Simulation summary

NaLi3H8N4 in I-4, neutral Li monovacancy (4-fold site), supercell of 32 atoms by vdW-DF-cx → calculated largest spacing between adjacent energy levels near the Fermi level 2.663 eV, calculated energy of the lowest unoccupied state relative to the highest occupied state 0.000 eV
InGaAlN3 in P3m1, substitutional Cd on the Al site, site fraction 1/4 by WC → calculated largest spacing between adjacent energy levels near the Fermi level 0.640 eV, calculated energy of the lowest unoccupied state relative to the highest occupied state 0.000 eV
WMoSe4 in P-6m2, neutral Se antisite on the W site, supercell of 24 atoms by PBE+rVV10L → calculated largest spacing between adjacent energy levels near the Fermi level 0.320 eV, calculated energy of the lowest unoccupied state relative to the highest occupied state 0.000 eV; vs measured: Mo0.5W0.5Se2 (monolayer, P63/mmc): optical gap = 1.57 eV (monolayer, 300 K, photoluminescence)
Ga2AlP3 in Imm2 by GGA-PBEsol → calculated largest spacing between adjacent energy levels near the Fermi level 1.479 eV, calculated energy of the lowest unoccupied state relative to the highest occupied state 1.479 eV
LaLuO2S in P3m1, Sr substituting for La, under +1.5% of biaxial strain in the (0001) plane (on the ordered crystal's own axes), 1 in 7 by GGA-PBE → calculated largest spacing between adjacent energy levels near the Fermi level 2.589 eV, calculated energy of the lowest unoccupied state relative to the highest occupied state 0.000 eV
MgCd2S2Se in P3m1 by HSEsol → calculated largest spacing between adjacent energy levels near the Fermi level 1.911 eV, calculated energy of the lowest unoccupied state relative to the highest occupied state 1.911 eV
WMoTe4 in P-6m2 by HSE06@PBE → calculated largest spacing between adjacent energy levels near the Fermi level 1.150 eV, calculated energy of the lowest unoccupied state relative to the highest occupied state 1.150 eV
SnGeO4 in Pnc2, neutral O monovacancy (next to 2 Ge and 1 Sn), supercell of 24 atoms by HSE06@PBE → calculated largest spacing between adjacent energy levels near the Fermi level 2.171 eV, calculated energy of the lowest unoccupied state relative to the highest occupied state 2.171 eV
LuAl3O6 in R3 by r²SCAN → calculated largest spacing between adjacent energy levels near the Fermi level 5.887 eV, calculated energy of the lowest unoccupied state relative to the highest occupied state 5.887 eV
SnWO5 in Cm, substitutional Hf on the Sn site (site 2 of 3), site fraction 1/6 by HSE → calculated largest spacing between adjacent energy levels near the Fermi level 3.543 eV, calculated energy of the lowest unoccupied state relative to the highest occupied state 3.543 eV
Ga2Al2PAs3 in P3m1, substitutional Te on the As site (next to 3 Al and 1 Ga), 16.7% Te doping by r²SCAN+D3(BJ) (remark: doubtful: the moment doesn't fit the electron count, so bands are partly filled on this k-mesh) → calculated largest spacing between adjacent energy levels near the Fermi level 0.375 eV, calculated energy of the lowest unoccupied state relative to the highest occupied state 0.000 eV
1T-hafnium(IV) sulfide, -3% biaxial strain in the (0001) plane by SCAN → calculated largest spacing between adjacent energy levels near the Fermi level 0.834 eV, calculated energy of the lowest unoccupied state relative to the highest occupied state 0.834 eV; vs measured: unstrained HfS2 (1T, CdI2-type, P-3m1): band gap = 1.99 eV (300 K, optical absorption)